Calculated properties

Q: What does GLLB-SC give for a sheet of HfZrSeS3O2?
A: The average electron effective mass is 0.87 m_e.

Task: estimate the rVV10 result for PdAg2Sn intermetallic [Fm-3m, #225].
Answer: DOS near EF (about ±0.2 eV) 0.361 states/eV per atom and average Fermi velocity 8.826 10⁵ m/s

Q: What does GW (G₀W₀@PBE) give for tin lead oxide (SnPb3O4) [I4mm, #107] (biaxially strained by -1.2% in the (001) plane)?
A: The theoretical smallest valence-to-conduction band gap at the same k-point is 2.254 eV.

Q: What does TPSS give for tetragonal LiYO2?
A: The mean atomic volume is 12.7 A^3/atom.
Experiment gives LiYO2 (P21/c) a volume of 12.87 Å³/atom (diffraction).

Task: estimate the SevenNet-0 (machine-learned potential) result for WO3 [P4/nmm] (-2% biaxial strain in the (001) plane).
Answer: mean atomic volume 14.2 A^3/atom
Experiment gives unstrained WO3 (P4/nmm) a volume of 13.83 Å³/atom (diffraction).

Task: estimate the PBEsol result for AsNbS4 [I-4, #82].
Answer: mass density 3.212 g/cm3, mean nearest-neighbour distance 2.301 Å, a-axis lattice constant 5.413 Å, lattice constant c 10.45 Å and average of the 4 shortest interatomic distances from the As site 2.386 Å

Task: estimate the PBE result for ordered In0.6Ga0.4As [Cm, #8] (biaxially strained by -1% in the (100) plane).
Answer: largest As–ligand distance in the first coordination shell 2.684 Å and (100) out-of-plane strain 0.686 %

Q: What does r2SCAN give for TiTaRu2 intermetallic [P4/mmm, #123] (remark: without LO-TO splitting)?
A: The highest-frequency Γ mode without LO–TO splitting is 271 cm^-1.